Simulation summary

Calculations on cubic cadmium selenide [F-43m] with Stillinger-Weber (force field) yield a polycrystalline P-wave velocity of 4.072 km s⁻¹, a polycrystalline transverse sound velocity of 2.333 km s⁻¹ and a Debye temperature Θ_D from the average sound velocity of 255.1 K. When CdSe (P63mc) is measured, the longitudinal speed of sound is 3.68 km/s (polycrystal, 295 K, ultrasonic pulse-echo), the transverse speed of sound is 1.622 km/s (polycrystal, 295 K, ultrasonic pulse-echo) and the Debye temperature is 180 K. Calculations on CaAg6Ge2 [P4/mmm] (+1% biaxial strain in the (001) plane) with DFT (r2SCAN) yield a N(E) within ~0.2 eV of E_F of 0.256 states/eV per atom, an E_strain of 1.011 meV atom⁻¹ and an avg. in-plane stress (+ = tension) of 0.832 GPa.